We ran phonons alone in PBEsol, with the spins held in order, at 300 K on Mn<sub>6</sub>Co<sub>6</sub>Ga<sub>3</sub>Ge [#160] and found that its phonon-limited resistivity at 300 K is 48.24 μΩ cm.

We ran Meep, on r2SCAN on ThCo2Ge2 [I4/mmm] (gap: HSE06, wavelength: 365, period: 100, width: 30, height: 225) and found that its wire-grid extinction ratio at 365 nm is 47.9 dB and its wire-grid transmittance at 365 nm is 55 %.

When ordered PdIn<sub>0.5</sub>Al<sub>0.5</sub>(331) surface [#225] is calculated with r²SCAN, the work function is 4.48 eV.

We ran Boltzmann equation in r2SCAN on AgCuZnSiSe4 [I-4] and found that its share of the lattice thermal conductivity that is tunnelling between modes at 300 K by the Boltzmann equation in r2SCAN is 8.78 %, its ratio of the best direction's lattice thermal conductivity to the worst's at 300 K by the Boltzmann equation in r2SCAN is 1.39, its lattice thermal conductivity in its worst direction at 300 K by the Boltzmann equation in r2SCAN is 1.17 W/(m K), its mean width of the phonons, as a share of their frequency, at 300 K by the Boltzmann equation in r2SCAN is 3.81 % and its mean lattice thermal conductivity at 300 K by the Boltzmann equation in r2SCAN is 1.48 W/(m K).

We ran Boltzmann equation in r2SCAN on stannite-type Cu<sub>2</sub>FeGeS<sub>4</sub> and found that its share of the lattice thermal conductivity that is tunnelling between modes at 300 K by the Boltzmann equation in r2SCAN is 1.65 % and its mean width of the phonons, as a share of their frequency, at 300 K by the Boltzmann equation in r2SCAN is 2.32 %.

When BeSnAsP [#9] is calculated with r²SCAN, the volume is 21.0 Å³/atom.

When Sr<sub>5</sub>Ta<sub>2</sub>O<sub>10</sub> [#36] is calculated with r2SCANh (remark: without LO-TO splitting), the top optical phonon is 827 cm-1.

We ran r²SCAN on Th<sub>7</sub>Ni<sub>3</sub> [#186] and found that its volume is 25.9 Å³/atom. As measured, it has a volume of 26.23 Å³/atom (diffraction).

When Mn<sub>2</sub>Fe<sub>3</sub>Al<sub>4</sub> [#164] is calculated with r2SCAN, from the optical spectrum, the plasma energy of the free electrons is 5.31 eV.

When Sc2Se2S [Fddd] (temperature: 600, bands: hse06, carriers: electrons, doping: 19) is calculated with strained cells' stresses (r2SCAN), the longitudinal modulus, as AMSET was given it is 104 GPa.

We ran r²SCAN on Hf2TiO6 [Pbcn] and found that its volume is 11.4 Å³/atom.

When Ca2GaSi3 [Imm2] is calculated with r²SCAN, the phonon-limited resistivity at 300 K is 33.0 μΩ cm.

We ran r²SCAN on monoclinic Li<sub>2</sub>ZrO<sub>3</sub> [#15] and found that its shear modulus is 59 GPa and its Young's modulus is 150 GPa.

We ran r²SCAN on FeSb<sub>2</sub>O<sub>6</sub>(112) surface [#136] and found that its surface energy is 0.92 J/m2.

We ran r2SCAN+U on SrNi<sub>2</sub>(PO<sub>4</sub>)<sub>2</sub> [#2] and found that its shear modulus is 48 GPa and its Young's modulus is 121 GPa.

We ran r²SCAN on NbTe<sub>5</sub> [#63] and found that its ratio of the second-greatest to the greatest of the three principal plasma energies is 0.91, its share of sunlight that a flat surface absorbs is 50 %, its transmittance of daylight through a film 10 nm thick is 31 %, its plasmonic quality −ε1/ε2 at 633 nm is 0.00, its reflectance at 633 nm is 44 % and its contrast of the reflectance between polarisations at 633 nm is 21 points.

When PrIr3B2 [P6/mmm] is calculated with isotropic Eliashberg theory in r2SCAN, the superconducting temperature by isotropic Eliashberg theory is 3.8 K.

We ran r²SCAN on Sc<sub>5</sub>Sb<sub>4</sub>S [#139] and found that its net moment is 0.00 μB/atom.

When D023 ZrAl<sub>3</sub> [#139] is calculated with r²SCAN, the energy of formation is -0.53 eV/atom. In the lab, it shows a formation enthalpy of -206.4 kJ/mol (D023 tetragonal (tI16), 298 K, solution calorimetry in liquid Al).

When CdZnS2 [P-4m2] is calculated with a thermal average over PBEsol's bands (fitted to HSE06's), the electrons' conductivity mass on HSE06's bands is 0.198 mₑ.

We ran r²SCAN on Ra<sub>3</sub>Lu<sub>4</sub>O<sub>9</sub> [#148] and found that its volume is 16.6 Å³/atom.

When SrAg<sub>4</sub>Sb<sub>2</sub> [#166] is calculated with rev-vdW-DF2, the net moment is 0.00 μB/atom.

We ran r2SCAN+rVV10 on Cd4BeTe5 [I-4] and found that its lattice thermal conductivity along a at 300 K by the Boltzmann equation in r2SCAN is 3.80 W/(m K), its lattice thermal conductivity along b at 300 K by the Boltzmann equation in r2SCAN is 3.80 W/(m K), its lattice thermal conductivity along c at 300 K by the Boltzmann equation in r2SCAN is 3.26 W/(m K), its free path beyond which half of the heat is carried at 300 K by the Boltzmann equation in r2SCAN is 175.3 nm, its mean lattice thermal conductivity with one isotope of each element at 300 K by the Boltzmann equation in r2SCAN is 3.65 W/(m K) and its share of the heat-carrying phonons' scattering that is by four-phonon collisions at 300 K by the Boltzmann equation in r2SCAN is 17.9 %.

When Cu<sub>3</sub>Nb<sub>2</sub>O<sub>8</sub> [#2] is calculated with r2SCAN+U, the energy of formation is -1.98 eV/atom.

When ordered Mg<sub>0.6</sub>Hg<sub>0.4</sub>Se [#119] is calculated with r2SCAN+rVV10, the hydrostatic piezoelectric coefficient is 0.0 pC/N, the largest piezoelectric shear coefficient is 14.0 pC/N, the largest coupling of a shear thickness vibration is 4.2 % and the sensing figure of a clamped film is 3.3 GV/m.

We ran r2SCAN+rVV10 on In<sub>2</sub>Nb<sub>3</sub>Se<sub>4</sub>S<sub>2</sub> [#187] and found that its density is 6.16 g/cm³, its energy above competing phases is 55 meV/atom, its cohesive energy is 4.79 eV/atom and its states at Fermi level is 0.31 per eV per atom.

When La<sub>2</sub>NiN(101) surface [#63] (nonmagnetic calculation) is calculated with r²SCAN, the surface energy is 0.75 J/m2.

When HfNb2P [Cmcm] is calculated with the Boltzmann equation for a metal (r2SCAN, scaled by Ziman's formula, with PBEsol's spin-orbit correction), the phonon-limited resistivity at 77 K by Ziman's formula in r2SCAN, with any correction for spin-orbit coupling is 2.87 μΩ cm.

We ran r²SCAN on CaNb<sub>2</sub>Ru<sub>3</sub> [#123] and found that its volume is 17.2 Å³/atom.

We ran r²SCAN on lithium niobite (LiNbO<sub>2</sub>) and found that its density is 5.75 g/cm³, its energy above competing phases is -116 meV/atom and its cohesive energy is 6.03 eV/atom.

We ran AMSET without the carriers' screening of phonons (r2SCAN's bands fitted to HSE06's, with spin-orbit coupling) on WTeSe [#164] and found that its share of polar phonons in the pure crystal's scattering of electrons at 900 K is 60 %, its ratio of the best axis's peak power factor with electrons at 900 K by AMSET to the worst axis's at that doping is 2.8, its peak power factor with electrons at 900 K by AMSET along the best axis is 107.8 μW/(cm K²), its conductivity with 10¹⁹ electrons per cm³ at 900 K by AMSET is 73 S/cm and its mobility with 10¹⁹ electrons per cm³ at 900 K by AMSET is 45 cm²/(V s).

We ran r²SCAN on K<sub>2</sub>AsS<sub>3</sub> [#14] and found that its density is 2.28 g/cm³, its energy above competing phases is 92 meV/atom and its cohesive energy is 3.10 eV/atom.